Formula  Space group  System  Functional  Remark  Result  observed
ZrSeTe  -  sheet, +3% biaxial strain in its plane  PBEsol  -  electronic DOS in a window of about ±0.2 eV centered on the Fermi energy 0.151 states/eV per atom; E(ε) − E(0) 12.62 meV per atom; average in-plane stress (tensile positive) 1.729 N/m  -
FeCu  I41/amd  -  vdW-DF-cx  -  magnetic moment per atom 1.2 μB per atom  FeCu (alloy, Fm-3m): saturation moment per atom 1.162 μB (0 K, saturation magnetization)
Ga2NiLi  No. 225  cell parameters taken from LiPtGa2  PBE  -  softest optical mode frequency at q = 0 (negative if unstable) 102.6 1/cm  -
Hf2ZrSnSe8  -  sheet, +1% biaxial strain in its plane  HSE06  doubtful: the step to a band edge, which was taken from another method's bands, may not hold here  calculated energy gap 0.0 eV  -
ZnTi  No. 166  -  AM05  -  volume 15 Å3/atom  -
WTaC2  No. 166  -  r2SCAN  -  electronic DOS in a window of about ±0.2 eV centered on the Fermi energy 0.366 states/eV per atom; mean Fermi speed 7.622 10⁵ m/s  -
NiCoFe  No. 44  -0.5% uniaxial deformation along [010]  EAM (force field)  -  volume 11 Å3/atom  -
AlGa5N6  No. 146  -  PBEsol  -  volume 11 Å3/atom  -
MgI2O6  No. 143  -1.6% biaxial strain parallel to (0001)  PBE+D3(BJ)  -  volume 14 Å3/atom  -
SnCdSiGeO7  No. 1  -2.4% uniaxial deformation along [010]  r2SCAN  doubtful  hole effective mass (harmonic mean over directions) 2.119 m_e  -
ordered WSe1.5Te0.5  No. 44  -2.4% biaxial strain parallel to (010)  PET-OMat-S+D3(BJ) (machine-learned potential)  -  volume 21 Å3/atom  -
Ir2RuSi6  No. 139  -  LDA  doubtful: it includes the strain energy of another functional's geometry  heat of formation -0.5 eV atom⁻¹  -